[r2SCAN] zinc-blende MnN (remark: without LO-TO splitting): highest zone-center phonon frequency = 549 cm-1
[PET-OMat-S (machine-learned potential)] cubic Laves phase LuAl2 (Fd-3m) (remark: without LO-TO splitting): highest zone-center phonon frequency = 411 cm-1
[EAM (force field)] Al2Cu (P-3m1, no. 164), +1.5% uniaxial strain parallel to [1-100] (remark: doubtful: it relaxed to a cell whose proportions differ from the given one's by over 8%; without LO-TO splitting): highest zone-center phonon frequency = 328 cm-1
[PET-OMat-S (machine-learned potential)] CeCo3Ag2 (P6/mmm, no. 191) (remark: without LO-TO splitting): highest zone-center phonon frequency = 254 cm-1
[rigid-ion Morse (force field)] 2H-CuAlO2, -3% uniaxial strain parallel to [0001] (remark: without LO-TO splitting): highest zone-center phonon frequency = 1108 cm-1; vs observed: unstrained CuAlO2 (delafossite, R-3m): highest zone-centre phonon = 767 cm⁻¹ (powder, Raman spectroscopy)
[MACE-MPA-0 (machine-learned potential)] ScInAl2O6 (R3, no. 146) (remark: without LO-TO splitting): highest zone-center phonon frequency = 668 cm-1
[MACE-MPA-0 (machine-learned potential)] Au2Bi2SnSb (Pmm2, no. 25) (remark: doubtful: it relaxed to a cell whose proportions differ from the given one's by over 8%; without LO-TO splitting): highest zone-center phonon frequency = 128 cm-1
[SevenNet-0 (machine-learned potential)] In2GaP3 (I-4m2), -3% biaxial strain in the (001) plane, other dimensions held (remark: without LO-TO splitting): highest zone-center phonon frequency = 356 cm-1
[PBEsol] δ-WC, ε_biax = -1.5% in the (0001) plane (remark: without LO-TO splitting): highest zone-center phonon frequency = 639 cm-1
[PBE] GeHfO4 (Cmmm, no. 65) (remark: without LO-TO splitting): highest zone-center phonon frequency = 783 cm-1
[PBE] PdTe2 (P-3m1), +2.4% biaxial strain in the (0001) plane (remark: without LO-TO splitting): highest zone-center phonon frequency = 168 cm-1
[GFN1-xTB (tight binding)] Ag2I3 (R-3c, no. 167) (remark: without LO-TO splitting): highest zone-center phonon frequency = 148 cm-1
[r2SCAN] pyrochlore La2Ti2O7 (Fd-3m, no. 227), ε_biax = -1% in the (001) plane (remark: without LO-TO splitting): highest zone-center phonon frequency = 733 cm-1
[PET-OMat-S (machine-learned potential)] ordered Ga0.875Al0.125Bi (P-4m2, no. 115) (remark: without LO-TO splitting): highest zone-center phonon frequency = 279 cm-1
[PBE] ordered W0.5Mo0.5S2, two-dimensional crystal (remark: without LO-TO splitting): highest zone-center phonon frequency = 447 cm-1
[MACE-MPA-0 (machine-learned potential)] AlN (remark: without LO-TO splitting): highest zone-center phonon frequency = 722 cm-1; vs observed: AlN (F-43m): highest zone-centre phonon = 646 cm⁻¹ (film, infrared spectroscopic ellipsometry)